Simulation summary

| Crystal | Symmetry | Case | Functional | Remark | Calculated band gap [eV] | experiment |
|---|---|---|---|---|---|---|
| Mo6TlTe8 | R-3, No. 148 | on the lattice of Mo6TlSe8 | SCAN | - | 0.00 | - |
| B4N3As | Imm2 | on the lattice of B4N3P | PBE+D3(BJ) | - | 0.00 | - |
| ordered Si0.5Ge0.5 | R3m, No. 160 | on the lattice of SiSn | AM05 | - | 0.00 | Si0.5Ge0.5 (alloy, amorphous): optical gap 1.43 eV (film, hydrogenated a-Si,Ge:H, about 50 at.% Ge, magnetron sputtered, Tauc plot) |
| ZnPb2O3 | - | 2D form | HSE06 | - | 3.25 | - |
| SbFeCTe | Pmn2_1, No. 31 | - | revPBE | - | 0.00 | - |
| rhombohedral AgBiSe2 | R-3m | +3.6% uniaxial strain along [11-20], other dimensions held | SCAN | doubtful: the gap is so narrow that the bands may be crossed or inverted | 0.13 | unstrained AgBiSe2 (P-3m1): band gap 0.6 eV (at an unstated temperature) |
| HfSi3O8 | C2/m, No. 12 | - | HSE06 | - | 5.36 | - |
| ordered Al1.5Ga0.5O3 | Cm, No. 8 | -4.5% biaxial strain in the (010) plane | PBEsol | - | 4.31 | Al1.5Ga0.5O3 (alloy, R-3c): band gap 7.88 eV (film, XPS energy-loss onset) |
| ordered Mg0.25Zn0.75O | Cm, No. 8 | +3% biaxial strain in the (001) plane | PBEsol | - | 1.02 | Mg0.25Zn0.75O (alloy, wurtzite, P63mc): band gap 3.8 eV (film, 300 K, optical absorption) |
| Sc2GaN3 | Immm | on the lattice of Sc2InN3 | revPBE | - | 0.92 | - |
| PbB2GeO6 | R-3, No. 148 | -1% biaxial strain in the (0001) plane | rVV10 | - | 3.55 | - |
| Hf2ZrSe6 | P-3m1, No. 164 | - | PBEsol | - | 0.00 | - |
| AuCu | P6_3/mmc, No. 194 | - | PBEsol | - | 0.00 | - |
| β-KBiS2 | - | - | PBE | - | 1.44 | band gap 1.55 eV (powder, diffuse reflectance) |
| beta-Ge3N4 | - | - | PBEsol | - | 1.98 | - |
| NaLiO | P6_3/mmc, No. 194 | - | SCAN | - | 4.01 | - |
| InBr | Cmcm, No. 63 | -2% uniaxial strain along [100] | HSE06@PBE | - | 1.56 | unstrained InBr (Cmcm): band gap 2.13 eV (single crystal, 2 K, wavelength-modulated absorption) |
| TiWSn4 | Fdd2, No. 43 | +1.5% biaxial strain in the (001) plane | PBE | - | 0.00 | - |
| Sr2PdO3 | Immm | +2.4% biaxial strain in the (001) plane | HSE06@PBE | - | 1.89 | - |
| InGa3Se3S | P3m1, No. 156 | +1.6% biaxial strain in the (0001) plane | HSE06@PBE | - | 1.01 | - |
| LiAuO | Fddd, No. 70 | -2.25% uniaxial strain along [100] | HSE06@PBE | - | 1.43 | - |
| In2GeSiO7 | Cm | +1.5% biaxial strain in the (001) plane | HSE06@PBE | - | 4.13 | - |
| AlB3N4 | P3m1, No. 156 | -1% biaxial strain in the (11-20) plane | PBEsol | - | 3.36 | - |
| quartz-type GeO2 | - | - | PBE+D3(BJ) | - | 3.33 | band gap 6.6 eV (hexagonal, quartz type) |